Crystal & Space group & Method & Remark & Result & experimental value \\
\hline
A15 V3Ga & Pm-3n & r²SCANh & - & a-axis length 4.863 angstrom & a = 4.818 Å \\
K$_2$ReH$_9$ & P-62m & r2SCAN & - & a-axis length 9.508 angstrom; c-axis length 5.516 angstrom & a = 9.607, c = 5.508 Å (diffraction) \\
K3GdF6 & P21/c & HSE06+D3 & - & a-axis length 6.291 angstrom; lattice parameter b 6.568 angstrom; c-axis length 10.796 angstrom; angle between the a and c axes 124.04 degrees & a = 6.376, b = 6.592 Å (single crystal, single-crystal X-ray diffraction, on the paper's own axes) \\
Y$_2$Fe$_{14}$B & P4$_2$/mnm & r²SCANh & - & a-axis length 8.793 angstrom; c-axis length 12.122 angstrom & a = 8.757, c = 12.026 Å (tetragonal) \\
H3PO4 & P21/c & RPBE & it relaxed far from the starting structure & a-axis length 6.112 angstrom; lattice parameter b 5.004 angstrom; c-axis length 13.676 angstrom; angle between the a and c axes 95.71 degrees & - \\
CdCl2-type NiCl$_2$ & - & r2SCAN & - & a-axis length 3.469 angstrom; c-axis length 17.983 angstrom & a = 3.481, c = 17.3 Å (CdCl2 type, 298 K) \\
PrScO3 & Pnma & r²SCAN+D4 & - & a-axis length 5.797 angstrom; lattice parameter b 8.035 angstrom; c-axis length 5.607 angstrom & a = 5.78, b = 8.024, c = 5.607 Å (orthorhombic perovskite, Pnma setting, powder X-ray diffraction, on the paper's own axes) \\
β-GaS & P63/mmc & HSE06 & - & a-axis length 3.601 angstrom; c-axis length 17.076 angstrom & a = 3.59, c = 15.44 Å (α, hexagonal) \\
monoclinic Al$_2$Mo$_3$O$_{12}$ & - & revPBE+D3 & D3 may have made this false & a-axis length 15.396 angstrom; lattice parameter b 8.969 angstrom; c-axis length 15.316 angstrom; angle between the a and c axes 109.46 degrees & - \\
green phase BaY$_2$CuO$_5$ & - & r²SCAN0 & - & a-axis length 12.117 angstrom; lattice parameter b 5.637 angstrom; c-axis length 7.111 angstrom & a = 12.188, b = 5.662, c = 7.132 Å (diffraction, on the paper's own axes) \\
delta-Y2S3 & P21/m & vdW-DF-cx & - & a-axis length 10.135 angstrom; lattice parameter b 3.985 angstrom; c-axis length 17.440 angstrom; angle between the a and c axes 98.77 degrees & - \\
LaAl & Cmcm & HSE06 & - & a-axis length 9.457 angstrom; lattice parameter b 7.792 angstrom; c-axis length 5.776 angstrom & - \\
Ni$_2$TiIn & Fm-3m & PBEsol & - & a-axis length 6.037 angstrom & a = 6.099 Å (Cu2MnAl type) \\
rhombohedral AgTaO$_3$ & R3c & HSE06 & - & a-axis length 5.532 angstrom; c-axis length 13.760 angstrom & a = 5.528, c = 13.716 Å (diffraction) \\
scacchite (MnCl2) & R-3m & vdW-DF-cx & - & a-axis length 3.634 angstrom; c-axis length 17.799 angstrom & a = 3.686 Å (CdCl2 type) \\
α-FeP$_4$ & - & vdW-DF-cx & - & a-axis length 4.595 angstrom; lattice parameter b 13.606 angstrom; c-axis length 6.966 angstrom; angle between the a and c axes 101.51 degrees & - \\